Q: What does r2SCAN+U give for SrYMnFeO6 (space group Pc)?
A: The magnetic moment per atom is 0.00 μB/atom.

Task: estimate the DFT-PBEsol result for MoO5Pb2 (space group C2/m) (compare: mixture).
Answer: band gap calculated with the PBEsol functional 2.68 eV
As measured, it has a band gap of 4.25 eV (single crystal, optical absorption edge).

Q: What does DFT-PBE give for AlH7KMn (space group Cmme)?
A: The calculated Eg^dir is 1.80 eV.

Q: What does DFT-PBE give for BK4LiO4 (space group I222)?
A: The E_form is -1.64 eV atom⁻¹.

Q: What does DFT-HSE06 give for O6PbSb2 (space group P-31m)?
A: The average volume per atom is 14.8 Å3/atom.
When it is measured, the volume is 14.54 Å³/atom (diffraction).

Q: What does DFT-HSE06 give for CsH3Sr (space group Pm-3m)?
A: The calculated Eg^dir is 3.85 eV.

Task: estimate the DFT-r2SCAN result for CsCuH2 (space group I4/mcm).
Answer: crystal density 3.83 g cm⁻³ and cohesive energy 2.38 eV atom⁻¹

Task: estimate the r2SCAN+U+rVV10 result for Cs2AgMoCl6 (space group R3).
Answer: average volume per atom 28.4 Å3/atom

Q: What does DFT-PBE give for BeF5Rb3 (space group P-43m)?
A: The average volume per atom is 20.3 Å3/atom.

Task: estimate the DFT-r2SCAN result for KNO3-III.
Answer: average volume per atom 15.1 Å3/atom
In the lab, it shows a volume of 15.92 Å³/atom (diffraction).

Task: estimate the DFT-r2SCAN result for TiWB2 (space group Pmc21).
Answer: magnetic moment per atom 0.00 μB/atom

Q: What does DFT-PBE give for HfTi2Mo2 (space group I4/mmm)?
A: The E_form is -0.04 eV atom⁻¹.

Q: What does DFT-r2SCAN give for CCoMnNdSi (space group C2/m) (remark: 4f levels left out)?
A: The calculated bandgap is 0.00 eV.

Task: estimate the PBE0 result for F6K2Th (space group P-31m).
Answer: calculated bandgap 9.31 eV

Q: What does r2SCAN+rVV10 give for Cl5Cs2Gd (space group Cmcm)?
A: The average volume per atom is 36.7 Å3/atom.

Task: estimate the DFT-PBE result for malayaite (CaO5SiSn).
Answer: crystal density 4.37 g cm⁻³, signed distance to the hull of all other phases (positive above) 8 meV/atom and cohesive energy 5.64 eV atom⁻¹
Measurements on CaO5SiSn (C2/c) find a density of 4.3 g/cm³ (malayaite).

Task: estimate the the free ion's multiplets result for BiEuO4 (space group P2/c).
Answer: effective magnetic moment of the free f ion at 300 K 3.1 μB

Q: What does DFT-r2SCAN give for Li3O4Ta (space group P2/c)?
A: The crystal density is 5.93 g cm⁻³ and the cohesive energy is 5.71 eV atom⁻¹.

Q: What does DFT-r2SCAN give for OsTb3 (space group Pnma)?
A: The crystal density is 10.39 g cm⁻³, the signed distance to the hull of all other phases (positive above) is -21 meV/atom and the total density of states (TDOS) at EF is 0.64 per eV per atom.

Q: What does DFT-r2SCAN give for Eu3Ga4Si2 (space group P-62m)?
A: The shear modulus of elasticity is 51.7 GPa and the elastic modulus (E) is 120 GPa.

Task: estimate the DFT-r2SCAN result for Au2CaO4 (space group I41/a).
Answer: crystal density 9.09 g cm⁻³ and cohesive energy 4.14 eV atom⁻¹

Task: estimate the DFT-r2SCAN result for NbO4Rh (space group P-1) (gap: HSE06, wavelength: 589, thickness: 500).
Answer: calculated Kane energy at the minimum direct band gap 0.00 eV

Task: estimate the DFT-HSE06 result for RbKSn2 (space group Cc).
Answer: calculated Eg^dir 1.31 eV

Task: estimate the r2SCAN+D4 result for AsO3Sc (space group R3m).
Answer: magnetic moment per atom 0.00 μB/atom